In experiments on GeO2 (P3221), the volume is 13.53 Å³/atom (diffraction). DFT (LDA) gives α-quartz GeO2 (P3221) a volume of 13 Å^3/atom.
Measurements on unstrained H2CdO2 (Cm) find a volume of 9.85 Å³/atom (diffraction). PBE+D3(BJ) gives hexagonal H₂CdO₂ (+0.5% equibiaxial strain in (0001)) a volume of 10 Å^3/atom.
DFT-PBE predicts that hexagonal GaPb₃ (No. 194) (+3% equibiaxial strain in (0001)) has a volume of 30 Å^3/atom.
PET-OMat-S (machine-learned potential) gives hexagonal AgPt₃B (No. 191) a volume of 15 Å^3/atom.
DFT-PBE gives trigonal SnSi₃ (No. 156) (3 GPa) a volume of 23 Å^3/atom.
SevenNet-l3i5 (machine-learned potential) predicts that trigonal PbSi₇C₈ (No. 156) has a volume of 11 Å^3/atom.
When unstrained HfN (Fm-3m) is measured, the volume is 11.53 Å³/atom (diffraction). DFT-PBEsol predicts that HfN (F-43m) (+1.2% biaxial strain in the (001) plane) has a volume of 15 Å^3/atom.
DFT-PBEsol gives monoclinic Sc₃InGa₂N₆ (No. 12) (C2/m-ordered, unlike-pair fraction 53%) a volume of 11 Å^3/atom.
DFT-PBE gives tetragonal IrPtAl₂ (No. 123) (+3% equibiaxial strain in (001)) a volume of 14 Å^3/atom.
GFN1-xTB (tight binding) gives hexagonal B₆N₅P (No. 189) a volume of 10 Å^3/atom.
DFT-PBE gives BaSrBi (Imm2) (-3.6% biaxial strain in the (100) plane) a volume of 41 Å^3/atom.
Experiment gives unstrained GaAs (F-43m) a volume of 22.59 Å³/atom (diffraction). DFT (LDA) predicts that zinc-blende gallium arsenide (+1.5% equibiaxial strain in (110)) has a volume of 23 Å^3/atom.
PET-OMat-S (machine-learned potential) predicts that Pt2PdNiGe4 (Pm) (-4.5% uniaxial strain along [001]) has a volume of 16 Å^3/atom.
DFT-PBEsol predicts that Hf₂CS MAX phase (No. 194) has a volume of 14 Å^3/atom.
DFT-PBE predicts that hexagonal TmCr₅In (No. 194) has a volume of 16 Å^3/atom.
SevenNet-l3i5+D3(BJ) (machine-learned potential) gives monoclinic In₂GaAlO₆ (No. 8) a volume of 11 Å^3/atom.
As measured, Li2S (Fm-3m) has a volume of 15.62 Å³/atom (diffraction). PBE+D3(BJ) gives cubic lithium sulfide (Li₂S) (No. 225) a volume of 14 Å^3/atom.
In the lab, unstrained Mg2GeO4 (Fd-3m) shows a volume of 10.01 Å³/atom (diffraction). PET-MAD-S 1.6+D3(BJ) (machine-learned potential) gives cubic magnesium orthogermanate (Mg₂GeO₄) (No. 227) (+2% equibiaxial strain in (110)) a volume of 10 Å^3/atom.
DFT-PBEsol predicts that FeIr3Ni2 (P3m1) has a volume of 12 Å^3/atom.
DFT-PBE predicts that tetragonal Sr₂RuHfO₆ (No. 123) has a volume of 13 Å^3/atom.
DFT-r2SCAN gives rhombohedral Hf₃Zr₂N₅ (No. 166) (4 GPa) a volume of 12 Å^3/atom.
DFT-PBEsol predicts that Tl3InGa2C3 (P-62m) has a volume of 19 Å^3/atom.
PET-OMat-S (machine-learned potential) gives tetragonal MnAuZn₂ (No. 123) a volume of 15 Å^3/atom.
DFT-PBE predicts that orthorhombic YScAl₂N₄ (No. 25) (-0.75% equibiaxial strain in (100)) has a volume of 11 Å^3/atom.